First-principles data

[PBEsol] ScBaLiSb2 (No. 119): V/N = 28.7 Å³ per atom
[AM05] NaAgF2 (C2/m): theoretical energy band gap = 2.16 eV
[LC-ωPBE] ordered InP0.75As0.25 (No. 160): theoretical energy band gap = 5.32 eV
[MACE-MPA-0 (machine-learned potential)] Al4Co2Fe (No. 139): lowest optical phonon frequency at Γ (imaginary shown as negative) = 88.41 1/cm
[HSE06] AlGaIn2P4 (No. 8): theoretical energy band gap = 1.95 eV; vs observed: Al0.25Ga0.25In0.5P (alloy, F-43m): band gap 2.25 eV (disordered alloy, at direct-indirect crossover composition)
[r2SCAN] Ruddlesden-Popper Sr2TiO4 (I4/mmm), +4.5% shear strain between [100] and [001] (remark: without LO-TO splitting): maximum zone-center phonon frequency (no LO-TO splitting) = 565 1/cm; vs observed: unstrained Sr2TiO4 (I4/mmm): highest zone-centre phonon 578 cm⁻¹ (powder, Raman)
[SCAN+rVV10] CdSiN2 (No. 122), at 8 GPa: theoretical energy band gap = 2.40 eV
[r2SCAN] CoSr3O6 (No. 12), constrained to the Ba3CoO6 lattice (remark: doubtful: two programs disagree under PBEsol): density of states N(E) averaged over approximately EF ± 0.2 eV = 0.409 states/eV per atom